[HSE06] Ag2ClBr(010) (Fmm2), 17.7-Å-thick slab: theoretical E_gap = 2.99 eV
[MGGAC] MgAgZn2(100) (I-4m2), 6.1-Å-thick slab: theoretical E_gap = 0.00 eV
[HSE12] WMo2STe5 (Cm): theoretical E_gap = 1.40 eV
[PBEsol] MgCu2SiS4 (I-42m), (100) surface, 5.4 Å film: theoretical E_gap = 1.22 eV; vs measured: bulk MgCu2SiS4 (Pmn21): band gap = 3.2 eV (powder, UV/Vis/NIR diffuse reflectance)
[HISS+SOC] WMo2S4Te2 (Cm), nanosheet, layer number N = 1: theoretical E_gap = 1.84 eV
[LDA] In4GaAs5 (I-4): theoretical E_gap = 0.00 eV; vs measured: Ga0.2In0.8As (alloy, F-43m): band gap = 0.51 eV (film, 300 K, direct; epitaxial single crystal on (100) GaAs, n = 1e17-1e18 cm-3, electroreflectance)
[HSE06] Ca6O5F (C2/m), (010) surface, 5.1 Å film: theoretical E_gap = 0.00 eV
[rVV10] HfMn4As2(100) (P42/mnm), 10.4-Å-thick slab (remark: doubtful): theoretical E_gap = 0.00 eV
[HISS] ScTeI (Pmmn), nanosheet, 3-layer: theoretical E_gap = 1.84 eV
[r2SCAN] Ag4SnSb(110) (P4/mmm), 10.5-Å-thick slab: theoretical E_gap = 0.00 eV
[rev-vdW-DF2] YPt2Al (R-3m): theoretical E_gap = 0.00 eV
[HSE12s] ScZrP2 (P4/mmm): theoretical E_gap = 0.00 eV
[HSE06] scandium tantalate (Pmn21): theoretical E_gap = 5.82 eV
[HSE06] In3BiTe4(100) (I4/mmm), 9.4-Å-thick slab: theoretical E_gap = 0.00 eV
[B3LYP] In3TeF7 (Cm): theoretical E_gap = 3.47 eV
[HISS] Tl2SeI4(101) (I4/mmm), 17.6-Å-thick slab: theoretical E_gap = 2.49 eV